PBEsol gives cobalt metastannate (#148) a N(E) within ~0.4 eV of EF of 0.547 states/eV per atom, a spin polarization near EF of -98.43 % and a largest atomic spin magnetic moment of 2.586 μ_B.
PBEsol predicts that a (110)-oriented film of disilicon dinitride oxide (film thickness ~9 Å) has an a-axis lattice constant of 4.867 angstrom, a b of 5.247 angstrom, an average nearest-neighbor distance ⟨dNN⟩ of 1.656 angstrom and a vertical height h between the lowest and highest atoms of 7.836 angstrom.
PBEsol predicts that the (11-20) surface plane of lithium arsenide (#191) (film thickness 4.5 Å) has an IP of 3.43 eV.
r2SCAN gives a Ga(Sn) center in SnSiO4 (#113) (1-in-4 replacement) a ΔE_sub of 0.78 eV.
PET-OMat-S (machine-learned potential) gives Sn2SiGe3 (#8) a ΔHf of 0.06 eV/atom.
HSEsol gives a (100)-oriented film of hafnium titanate (ca. 12 Å thick, in the ordered crystal's own setting, outermost O sites occupied by Te) a calculated direct gap Eg,dir of 1.248 eV.
PBEsol predicts that the (010) surface plane of CuNa2F4 (#14) (film thickness 13.8 Å) has a surface energy of 0.47 J/m2.
r2SCAN predicts that tin diselenide (#122) has a volume per atom of 32.5 Å³ per atom. Measurements on SnSe2 (P-3m1) find a volume of 25.74 Å³/atom (diffraction).
BLYP predicts that the (110) surface plane of MoGeSi (#107) (film thickness 4.6 Å) has a work function φ of 3.86 eV.
r2SCAN gives NbTiZr (#187) an a-axis lattice constant of 4.827 angstrom, a lattice parameter c of 2.865 angstrom, a ρ of 6.663 g/cm^3, an average nearest-neighbor distance ⟨dNN⟩ of 2.813 angstrom, a mean separation ⟨d⟩ between titanium and its 11 closest neighbors of 2.990 angstrom and a mean separation ⟨d⟩ between niobium and its 11 closest neighbors of 3.085 angstrom.
PBE gives the (010) surface plane of β-zirconium monosilicide (#63) (film thickness 19.8 Å) a work function φ of 3.16 eV.
r2SCAN predicts that W2Mo2S7Se (Pm) has a hole conductivity effective mass (directional harmonic mean) of 0.662 m_0.
PBEsol predicts that the (11-20) surface of ZrRuN2 (R-3m) (9.9 Å film) has a work function φ of 4.07 eV.
PBEsol predicts that the (110) surface plane of germanium (#206) (film thickness: 4.9 Å, termination: H) has an IP of 4.83 eV.
LDA gives the (001) surface of CaC2 (I4/mmm) (15.8 Å film) a calculated bandgap energy of 1.29 eV.
MACE-MPA-0+D3(BJ) (machine-learned potential) predicts that Au2K2GeSe4 (#70) has a volume per atom of 27.7 Å³ per atom.